With DFT-r2SCAN, we obtain for Sc2Pt3Zn (space group P-3m1) a volume of 16.5 Å^3/atom.
Calculations on AuTe2Br (space group Cmcm, #63) with optB86b-vdW yield a volume of 28.5 Å^3/atom.
Experimentally, HgSe (F-43m) has a volume of 28.07 Å³/atom (diffraction). With DFT-PBE, we obtain for HgSe (mercuric selenide) (space group Pa-3, #205) a volume of 27.8 Å^3/atom.
Calculations on Fe7As (space group I4/mmm, #139) (transition: Curie) with PBE disordered spins, mean field yield a mean-field estimate of the Curie point from a disordered-spin calculation of 1236 K.
Calculations on VNi2Be (space group Fm-3m, #225) (no spin) with DFT-r2SCAN yield a theoretical density of 6.99 g/cm^3, a cohesive energy E_c of 4.66 eV/atom and an electronic density of states at the Fermi level N(E_F) of 1.17 per eV per atom.
Calculations on KHgF3 (space group R-3c, #167) with DFT-r2SCAN yield a net magnetic moment μ of 0.00 μB/atom.
Calculations on Li3Cu2Ag4Ga3 (space group I4/mmm, #139) with DFT-r2SCAN yield a shear modulus of 32 GPa and a Young modulus of 85 GPa.
Calculations on FrRaBiThO6 (space group P4/nmm) with DFT-r2SCAN yield a volume of 17.5 Å^3/atom.